DFT results

trigonal ordered GaAs<sub>0.5</sub>Sb<sub>0.5</sub> (P3m1, trigonal) was studied in PBEsol+D3, where its enthalpy of formation equals -0.18 eV/atom.
zinc-blende GaN (F-43m, cubic) (+0.75% [111] uniaxial strain) was studied in GFN1-xTB (tight binding), where its energy relative to the unstrained structure equals 0.381 meV per atom and its σ<sub>uniaxial</sub> (tensile > 0) equals 1.260 GPa.
tetragonal SnCdO<sub>2</sub> (P4/nmm, tetragonal) (P = 1 GPa) was studied in rev-vdW-DF2, where its a-axis lattice constant equals 4.038 Å, its cell parameter along the c axis equals 7.845 Å, its D<sub>calc</sub> equals 6.831 g cm⁻³, its average nearest-neighbor distance ⟨d<sub>NN</sub>⟩ equals 2.238 Å, its shortest Sn nearest-neighbour distance equals 2.289 Å and its maximum distance from Sn to its first-shell neighbors equals 2.289 Å.
1T-HfSe2 (P-3m1) was studied in PBE+D3(BJ), where its mean atomic volume equals 24.2 Å^3/atom.
Within PET-OMat-S (machine-learned potential), orthorhombic TiZr<sub>2</sub>N<sub>3</sub> (Immm, orthorhombic) is found to have an enthalpy of formation of -1.76 eV/atom.
Experiment gives CdSiP2 (I-42d) a band gap of 2.21 eV (chalcopyrite). CdSiP2 (I-42d) was studied in PBE, where its computed electronic band gap equals 1.42 eV.
Within PET-OMAD-S (machine-learned potential), hexagonal Bi<sub>2</sub>Tl (P6/mmm, hexagonal) is found to have an enthalpy of formation of -0.04 eV/atom.
Within PBE, monoclinic BiSnIn<sub>4</sub>Au<sub>6</sub> (C2/m, monoclinic) (-3.6% (010) biaxial strain) is found to have a maximum distance from Au to its first-shell neighbors of 3.117 Å and an out-of-plane strain normal to (010) of 5.911 %.
Within SevenNet-l3i5 (machine-learned potential), orthorhombic WTaTi (Imma, orthorhombic) is found to have a K<sub>0</sub> of 185 GPa.
Experiment gives unstrained VCuLiO4 (orthorhombically distorted inverse spinel, Imma) an ordered moment of 0.31 μB (single crystal, for Cu, elastic neutron diffraction). distorted inverse spinel VCuLiO<sub>4</sub> (-3% (010) biaxial strain) was studied in PBEsol, where its highest spin moment of any atom equals 0.598 μ_B and its energy relative to the unstrained structure equals 12.32 meV per atom.
cubic InTe (Fm-3m, cubic) ((001) plane strained biaxially by +1%, remaining dimensions unchanged) was studied in LDA, where its average nearest-neighbor distance ⟨d<sub>NN</sub>⟩ equals 3.039 Å, its shortest Te nearest-neighbour distance equals 3.039 Å and its maximum distance from Te to its first-shell neighbors equals 3.069 Å.
rhombohedral VLi<sub>8</sub>O<sub>6</sub> (R-3, rhombohedral) was studied in SCAN, where its highest spin moment of any atom equals 1.019 μ_B.